[r2SCAN+rVV10] Ba2MnTe3 in #62: linear pressure coefficient of Eg = -72.5 meV/GPa, theoretical volume deformation potential of the band gap aV = 2.42 eV, theoretical direct-gap volume deformation potential aV = 2.42 eV, d ln μ/d ln V of the magnetic moment μ = 0.09, K = 33.4 GPa
[r2SCAN+rVV10] C2H2O4 in Pbca: linear pressure coefficient of Eg = -23.4 meV/GPa, theoretical volume deformation potential of the band gap aV = 0.54 eV, theoretical direct-gap volume deformation potential aV = 0.54 eV, K = 23.3 GPa
[r2SCAN] K3InC12O12F18 in P-3: linear pressure coefficient of Eg = -87.5 meV/GPa, theoretical volume deformation potential of the band gap aV = 0.91 eV, theoretical direct-gap volume deformation potential aV = 0.91 eV, K = 10.4 GPa
[r2SCAN+rVV10] CaMg2Bi2 in P-3m1: linear pressure coefficient of Eg = -25.4 meV/GPa, theoretical volume deformation potential of the band gap aV = 1.01 eV, theoretical direct-gap volume deformation potential aV = -4.04 eV, K = 39.9 GPa; vs experiment: bulk modulus 37 GPa (synchrotron XRD in a diamond anvil cell)
[r2SCAN+rVV10] BiSb3Te6 in #8: linear pressure coefficient of Eg = -140 meV/GPa, theoretical volume deformation potential of the band gap aV = 3.99 eV, theoretical direct-gap volume deformation potential aV = 3.99 eV, K = 28.4 GPa; vs experiment: BiSb3Te6 (alloy, R-3m): bulk modulus 39 GPa (ultrasonic pulse-echo)
[r2SCAN+U] Mg2FeSbO6 in #146: linear pressure coefficient of Eg = 6.3 meV/GPa, theoretical volume deformation potential of the band gap aV = -1.12 eV, theoretical direct-gap volume deformation potential aV = -1.69 eV, d ln μ/d ln V of the magnetic moment μ = 0.01, K = 179 GPa
[r2SCAN+U] Ni2HfSnO6 in #146: linear pressure coefficient of Eg = 18.7 meV/GPa, theoretical volume deformation potential of the band gap aV = -3.66 eV, theoretical direct-gap volume deformation potential aV = -3.89 eV, d ln μ/d ln V of the magnetic moment μ = 0.10, K = 195 GPa
[r2SCAN] CaPdF5 in #15: linear pressure coefficient of Eg = -22.7 meV/GPa, theoretical volume deformation potential of the band gap aV = 1.71 eV, theoretical direct-gap volume deformation potential aV = 1.15 eV, d ln μ/d ln V of the magnetic moment μ = 0.45, K = 75.5 GPa
[r2SCAN] Gd4TiO4Se4 in #12: linear pressure coefficient of Eg = 10.8 meV/GPa, theoretical volume deformation potential of the band gap aV = -0.83 eV, d ln μ/d ln V of the magnetic moment μ = 0.01, K = 77.2 GPa
[r2SCAN] RbNaPtP2 in #63: linear pressure coefficient of Eg = -232 meV/GPa, theoretical volume deformation potential of the band gap aV = 6.96 eV, theoretical direct-gap volume deformation potential aV = 5.20 eV, K = 30.0 GPa
[r2SCAN+rVV10] TcSbO2F8 in #14: linear pressure coefficient of Eg = 25.4 meV/GPa, theoretical volume deformation potential of the band gap aV = -0.49 eV, theoretical direct-gap volume deformation potential aV = -0.48 eV, K = 19.4 GPa
[r2SCAN+rVV10] Ba(OH)Br·2H2O in #129: linear pressure coefficient of Eg = -47.4 meV/GPa, theoretical volume deformation potential of the band gap aV = 1.40 eV, theoretical direct-gap volume deformation potential aV = 1.36 eV, K = 29.6 GPa
[r2SCAN+rVV10] BaMnSbF in P4/nmm: linear pressure coefficient of Eg = -15.3 meV/GPa, theoretical volume deformation potential of the band gap aV = 0.73 eV, theoretical direct-gap volume deformation potential aV = 0.80 eV, d ln μ/d ln V of the magnetic moment μ = 0.21, K = 47.6 GPa
[r2SCAN] Ba4HfTi3O12 in I4mm: linear pressure coefficient of Eg = 12.3 meV/GPa, theoretical volume deformation potential of the band gap aV = -1.85 eV, K = 151 GPa
[r2SCAN+rVV10] RbBaSb in #194: linear pressure coefficient of Eg = -52.3 meV/GPa, theoretical volume deformation potential of the band gap aV = 1.30 eV, theoretical direct-gap volume deformation potential aV = -1.44 eV, K = 24.8 GPa
[r2SCAN+rVV10] C10H14ClMnN5O5 in #2: linear pressure coefficient of Eg = -51.6 meV/GPa, theoretical volume deformation potential of the band gap aV = 1.07 eV, theoretical direct-gap volume deformation potential aV = 0.92 eV, d ln μ/d ln V of the magnetic moment μ = -0.03, K = 20.6 GPa
[r2SCAN] NaPr2OsO6 in #14 (remark: 4f levels left out; 4f moments left out): linear pressure coefficient of Eg = -8.8 meV/GPa, theoretical volume deformation potential of the band gap aV = 1.09 eV, theoretical direct-gap volume deformation potential aV = 1.09 eV, d ln μ/d ln V of the magnetic moment μ = 0.08, K = 123 GPa
[r2SCAN+rVV10] Ba2SrS3 in #164: linear pressure coefficient of Eg = -34.4 meV/GPa, theoretical volume deformation potential of the band gap aV = 1.68 eV, theoretical direct-gap volume deformation potential aV = 2.08 eV, K = 48.8 GPa
[r2SCAN] NdGaGe2O7 in #14 (remark: 4f levels left out): linear pressure coefficient of Eg = 42.5 meV/GPa, theoretical volume deformation potential of the band gap aV = -6.09 eV, theoretical direct-gap volume deformation potential aV = -5.64 eV, K = 143 GPa
[r2SCAN] NaNb3O8 (sodium triniobate) in #59: linear pressure coefficient of Eg = 14.0 meV/GPa, theoretical volume deformation potential of the band gap aV = -0.82 eV, theoretical direct-gap volume deformation potential aV = -0.15 eV, K = 58.8 GPa
[r2SCAN] InTi4Se8 in #216: linear pressure coefficient of Eg = 4.0 meV/GPa, theoretical volume deformation potential of the band gap aV = -0.22 eV, theoretical direct-gap volume deformation potential aV = -0.17 eV, d ln μ/d ln V of the magnetic moment μ = 0.43, K = 54.9 GPa
[r2SCAN] RbAlF4 (rubidium tetrafluoroaluminate) in #123: linear pressure coefficient of Eg = 88.3 meV/GPa, theoretical volume deformation potential of the band gap aV = -5.52 eV, theoretical direct-gap volume deformation potential aV = -5.65 eV, K = 62.6 GPa
[r2SCAN+U] PdCr2O6 in #58: linear pressure coefficient of Eg = -3.5 meV/GPa, theoretical volume deformation potential of the band gap aV = 0.55 eV, theoretical direct-gap volume deformation potential aV = 0.14 eV, d ln μ/d ln V of the magnetic moment μ = 0.61, K = 158 GPa
[r2SCAN+rVV10] BaSr2CaS4 in #10: linear pressure coefficient of Eg = -39.5 meV/GPa, theoretical volume deformation potential of the band gap aV = 2.12 eV, theoretical direct-gap volume deformation potential aV = 2.12 eV, K = 53.6 GPa